Computed values

Within r2SCAN+rVV10, Cr2O3 (chromium(III) oxide) (R-3c) (remark: without LO-TO splitting) is found to have a highest phonon wavenumber at q = 0 (without LO–TO splitting) of 680 cm⁻¹. Measurements on LiCl (Fm-3m) find a highest zone-centre phonon of 201 cm⁻¹ (film, far-infrared transmission). rock-salt lithium chloride (Fm-3m) was studied in LAK (remark: without LO-TO splitting), where its highest phonon wavenumber at q = 0 (without LO–TO splitting) equals 183 cm⁻¹. As measured, MgS (Fm-3m) has a highest zone-centre phonon of 240 cm⁻¹ (infrared spectroscopy). niningerite (magnesium sulphide) was studied in PET-MAD, harmonic, on a structure that the potential relaxed and DFT didn't (remark: without LO-TO splitting), where its highest phonon wavenumber at q = 0 (without LO–TO splitting) equals 241 cm⁻¹. Experiment gives NaBr (Fm-3m) a highest zone-centre phonon of 135 cm⁻¹ (film, far-infrared transmission). Within r2SCAN+rVV10, B1 sodium bromide (remark: without LO-TO splitting) is found to have a highest phonon wavenumber at q = 0 (without LO–TO splitting) of 149 cm⁻¹. As measured, MoO3 (Pnma) has a highest zone-centre phonon of 995 cm⁻¹ (α, orthorhombic, powder, Raman-active modes only, Raman scattering). α-molybdenum(VI) oxide was studied in rVV10 (remark: without LO-TO splitting), where its highest phonon wavenumber at q = 0 (without LO–TO splitting) equals 994 cm⁻¹. Within LAK, stannite CCoTS (remark: without LO-TO splitting) is found to have a highest phonon wavenumber at q = 0 (without LO–TO splitting) of 337 cm⁻¹. Within PET-OMat, harmonic, on a structure that the potential relaxed and DFT didn't, bismuthinite (bismuth(III) sulfide) (Pnma) (remark: without LO-TO splitting) is found to have a highest phonon wavenumber at q = 0 (without LO–TO splitting) of 289 cm⁻¹. Within r2SCANh, olivine lithium nickel phosphate (remark: without LO-TO splitting) is found to have a highest phonon wavenumber at q = 0 (without LO–TO splitting) of 1158 cm⁻¹. Be (P63/mmc) was studied in OFR2 (remark: without LO-TO splitting), where its highest phonon wavenumber at q = 0 (without LO–TO splitting) equals 707 cm⁻¹. Within r2SCAN0, KLuW2O8 (C2/c) (remark: without LO-TO splitting) is found to have a highest phonon wavenumber at q = 0 (without LO–TO splitting) of 987 cm⁻¹. In experiments on Ta2Mg4O9 (P-3c1), the highest zone-centre phonon is 823 cm⁻¹ (powder, 84 K, Raman scattering). Within optB86b-vdW, corundum-type Ta2Mg4O9 (P-3c1) (remark: without LO-TO splitting) is found to have a highest phonon wavenumber at q = 0 (without LO–TO splitting) of 800 cm⁻¹. tetragonal bismuth chloride oxide was studied in r2SCAN0 (remark: without LO-TO splitting), where its highest phonon wavenumber at q = 0 (without LO–TO splitting) equals 513 cm⁻¹. As measured, Mg (P63/mmc) has a highest zone-centre phonon of 7.23 THz (hcp, 290 K, Γ3+ mode, from force-constant fit to measured phonon data). Within HSE, hcp magnesium metal (remark: without LO-TO splitting) is found to have a highest phonon wavenumber at q = 0 (without LO–TO splitting) of 260 cm⁻¹. Experiment gives TiYO3 (Pnma) a highest zone-centre phonon of 650 cm⁻¹ (single crystal, 80 K, polarized Raman scattering). Within r2SCAN+U, harmonic, perovskite TiYO3 (Pnma) (remark: without LO-TO splitting) is found to have a highest phonon wavenumber at q = 0 (without LO–TO splitting) of 643 cm⁻¹. Measurements on Ag2WO4 (Fd-3m) find a highest zone-centre phonon of 912 cm⁻¹ (powder, micro-Raman). Within RPBE, Ag2WO4 (silver(I) tungstate) (Pnn2) (remark: without LO-TO splitting) is found to have a highest phonon wavenumber at q = 0 (without LO–TO splitting) of 861 cm⁻¹. When TlCl (Pm-3m) is measured, the zone-centre TO phonon is 62.8 cm⁻¹ (infrared absorption maximum). B2 thallium(I) chloride was studied in GGA-PBEsol (remark: without LO-TO splitting), where its highest phonon wavenumber at q = 0 (without LO–TO splitting) equals 50 cm⁻¹. In the lab, Nd2CuO4 (I4/mmm) shows a highest zone-centre phonon of 511 cm⁻¹ (tetragonal T' structure, single crystal, infrared reflectivity). T′-phase neodymium cuprate was studied in PBEsol, harmonic, on the crystal relaxed again in that (remark: without LO-TO splitting), where its highest phonon wavenumber at q = 0 (without LO–TO splitting) equals 513 cm⁻¹. spinel ZnCr2S4 (Fd-3m) was studied in HSE06+D3 (remark: D3 may have made this false; without LO-TO splitting), where its highest phonon wavenumber at q = 0 (without LO–TO splitting) equals 398 cm⁻¹. Within RPBE, AlB2-type magnesium diboride (P6/mmm) (remark: without LO-TO splitting) is found to have a highest phonon wavenumber at q = 0 (without LO–TO splitting) of 677 cm⁻¹. K2CrO4 (potassium chromate(VI)) (Pnma) was studied in AM05 (remark: without LO-TO splitting), where its highest phonon wavenumber at q = 0 (without LO–TO splitting) equals 953 cm⁻¹. Within OFR2, 1T-zirconium diselenide (P-3m1) (remark: without LO-TO splitting) is found to have a highest phonon wavenumber at q = 0 (without LO–TO splitting) of 251 cm⁻¹. In experiments on KBr (Fm-3m), the highest zone-centre phonon is 115 cm⁻¹ (film, far-infrared transmission). Within r2SCANh, NaCl-type potassium bromide (remark: without LO-TO splitting) is found to have a highest phonon wavenumber at q = 0 (without LO–TO splitting) of 116 cm⁻¹. Experimentally, CuBr (F-43m) has a highest zone-centre phonon of 138 cm⁻¹ (single crystal, 80 K, Raman). γ-cuprous bromide (F-43m) was studied in r2SCAN+rVV10 (remark: without LO-TO splitting), where its highest phonon wavenumber at q = 0 (without LO–TO splitting) equals 141 cm⁻¹. Experiment gives Ti4AlN3 (P63/mmc) a highest zone-centre phonon of 592 cm⁻¹ (300 K, Raman scattering). Within BLYP, Ti4AlN3 MAX phase (remark: without LO-TO splitting) is found to have a highest phonon wavenumber at q = 0 (without LO–TO splitting) of 569 cm⁻¹.